According to rev-vdW-DF2, F5 O2 Pd1 in P1 (pressurized to 1.5 GPa) (remark: doubtful) has a refractive index at a wavelength of 589 nm of 1.770 and a k at 589 nm of 1.585.
At the rMS-RPBEl level, Pb2 Si3 Sn5 in Imm2 shows a density of electronic states g(E) within roughly 0.2 eV on either side of the Fermi level of 0.163 states/eV per atom.
According to revTPSS, murdochite (Cu6PbO8) (pressurized to 6 GPa) has a density of electronic states g(E) within roughly 0.4 eV on either side of the Fermi level of 0.413 states/eV per atom.
According to r²SCAN+rVV10, Cr1 F6 Ga1 In1 in C2 has a volume of 16 Å³/atom.
According to r²SCAN+D3(BJ), CHCl3 (chloroform) in P63 (pressurized to 3 GPa) has an effective mass of electrons of 1.26 mₑ.
In experiments on unstrained CaSc2O4 (Pnma), the volume is 11.80 Å³/atom (diffraction). At the r2SCAN level, CaSc2O4 (calcium scandate) in Pnma (under uniaxial strain of +1.5% in the [010] direction) shows a volume of 12 Å³/atom.
At the PET-MAD-S 1.6 (machine-learned potential) level, As1 In5 Sb4 in R-3m shows a volume of 27 Å³/atom.
At the PBEsol+SOC level, Cu4 Ni1 Pt2 Rh1 in I4/mmm ((001) biaxial strain, ε = -1%) shows a density of electronic states g(E) within roughly 0.2 eV on either side of the Fermi level of 1.322 states/eV per atom.
According to HSE12s, Al2LiAgO4 in P-6m2 has a calculated minimum direct band gap of 4.743 eV.
At the BEEF-vdW level, ZnIn2GeO6 in P-3m1 (remark: doubtful: the cell is unstable against strain in DFT) shows an elastic tensor component C11 of 133.7 GPa, an elastic tensor component C12 of 92.06 GPa, an elastic tensor component C13 of 24.61 GPa, an elastic tensor component C33 of 35.90 GPa and an elastic tensor component C44 of 0.10 GPa.
At the r2SCAN level, Ir2 Pb5 in C2/c shows a θD from elastic constants of 141.8 K.
According to PBEsol, O3 S1 Zn4 in I-42m has an elastic tensor component C33 of 142.8 GPa, an elastic tensor component C44 of 56.50 GPa, a νH of 0.362, a polycrystalline longitudinal sound velocity of 5.716 km/s, a vt (polycrystal) of 2.654 km/s and a θD from elastic constants of 374.8 K.
At the r2SCAN level, stannite Cu2CdGeSe4 in I-42m (-2% biaxial strain in the (001) plane) shows a strain energy of 4.473 meV/atom and an average in-plane stress (tensile positive) of -1.522 GPa.
At the HLE17 level, As1 Mg2 N3 in Cmc21 shows a photon energy at which the absorption coefficient reaches 10 μm⁻¹ of 4.379 eV, a spectral reflectance at 589 nm of 13.16 %, a refractive index at a wavelength of 589 nm of 2.139, a k at 589 nm of 0.000, a refractive index at a wavelength of 193 nm of 2.633 and a k at 193 nm of 0.679.
At the mBEEF level, ZrTaCoSi2 in I-4m2 shows a calculated Eg of 0.0 eV.
According to LDA, Cs1 P1 Zn1 in P-6m2 has a calculated minimum direct band gap of 0.837 eV.